Computed values

Compound & Space group & System & Theory & Remark & Magnetization M [μ_B/atom] & experiment \\
\hline
NiFe & R-3m & - & LDA & - & 1.52 & NiFe (alloy, Fm-3m): saturation moment per atom 1.64 μB (magnetic induction) \\
Y166 & P6/mmm & uniaxial strain ∥ [0001]: +2.4% & PBE & - & 1.02 & - \\
LuCo4Ni & P-6m2 & - & PBE & - & 0.99 & - \\
W4VN5 & I4/m & at 3 GPa & PBE & doubtful & 0.22 & - \\
CaCu5-type lanthanum pentanickel & P6/mmm & +0.5% isotropic strain within the (0001) plane & LDA & - & 0.20 & - \\
NaCr2O4 & I41/amd & on the lattice of NaMo2O4 & PBE & - & 0.00 & - \\
zincochromite (zinc chromite) & - & -1.2% isotropic strain within the (001) plane & r²SCANh & not the ground state & 0.86 & - \\
V2SSeTe2 & Cm & - & rVV10 & - & 0.28 & - \\
chromium mononitride & I4/mmm & strained +1.2% in shear between [100] and [001] & PBEsol & - & 0.00 & - \\
Fe2Pt2PdNi3 & Pmm2 & uniaxial strain ∥ [001]: -3% & vdW-DF-cx & - & 1.15 & - \\
RuFe2Pd & P4/mmm & -2.4% biaxial strain in the (001) plane & PBEsol & doubtful & 0.00 & - \\
Ba2FeSnO6 & P4/mmm & - & PBEsol & - & 0.37 & - \\
CrGeTe2 & Pnnm & -0.8% isotropic strain within the (001) plane & BLYP & - & 1.00 & - \\
Ag4MnSeO6 & C2/c & - & PBE+U & - & 0.00 & - \\
layered Li2MnO3 & C2/m & uniaxially strained by +1.6% along [010], zero transverse strain & PBE+U & - & 0.00 & - \\
BaCu3Ru4O12 & Im-3 & - & PBEsol & - & 0.00 & - \\